Computed values

Task: estimate the r2SCAN+rVV10 result for sarcopside-type Ni3(PO4)2 in P21/c.
Answer: largest atomic moment 1.67 μB, magnetisation 0.00 T and lead of parallel spins over the best other order -8 meV per magnetic atom

Q: What does DFT (PBE) give for BaIn2O4 in Fd-3m?
A: The magnetic moment is 0.00 μB/atom.

Q: What does DFT (r2SCAN) give for HgCo2O4 in Fd-3m?
A: The bulk modulus is 205 GPa.

Task: estimate the r2SCAN+U result for Cs2CrCl4 in C2/c.
Answer: magnetic moment 0.00 μB/atom

Q: What does r2SCAN+rVV10 give for MnUO4(CO3) in P2?
A: The volume is 13.4 Å³/atom.

Task: estimate the a learned potential, on a structure that the potential relaxed and DFT didn't result for Cs2CoO2 in C2/c.
Answer: volume by a learned potential, on a structure that it relaxed and DFT didn't 23.70 Å³ per atom, formation energy by a learned potential, on a structure that it relaxed and DFT didn't -1.307 eV per atom and energy above rivals by a learned potential, on a structure that it relaxed and DFT didn't 64 meV per atom

Task: estimate the DFT (r2SCAN) result for Er3Pd2B14 in Cmmm (remark: 4f moments left out).
Answer: magnetic moment 0.00 μB/atom

Task: estimate the DFT (PBE) result for KUO2(AsO4) in Cmme.
Answer: volume 20.4 Å³/atom

Q: What does DFT (PBE) give for BaAuF in P21/m?
A: The density is 7.68 g/cm³, the energy above competing phases is 86 meV/atom and the cohesive energy is 4.27 eV/atom.

Task: estimate the DFT (r2SCAN) result for Cs2LiAlF6 in R-3m.
Answer: volume 15.7 Å³/atom

Q: What does DFT (r2SCAN) give for LaCoO3 in P-1?
A: The formation energy is -2.55 eV/atom.
As measured, LaCoO3 (R-3c) has a formation enthalpy of -1232 kJ/mol (powder, 298.15 K, acid solution calorimetry).

Q: What does PBEsol+DMFT at 600 K with J = 1.1 eV and a fixed double counting give for LaCo3Ni2 in P6/mmm (j: 1.1, double counting: fixed, kelvin: 600)?
A: The magnetic ions' share of the states at the poorer edge of the gap by DMFT, taken as 0 if there is no gap or a wide band sets it is 0.0 %.

Q: What does r2SCAN+rVV10 give for AgSbF9 in P1?
A: The volume is 13.3 Å³/atom.

Q: What does DFT (r2SCAN) give for Cs2KCu3F12 in C2/m?
A: The magnetic moment is 0.00 μB/atom.

Q: What does DFT (PBE) give for Cs5LiSb2 in P63/mmc?
A: The theoretical band gap is 0.25 eV.

Task: estimate the DFT (r2SCAN) result for Rb2Fe3S4 in Ibam.
Answer: density 3.76 g/cm³, energy above competing phases -2 meV/atom and cohesive energy 3.98 eV/atom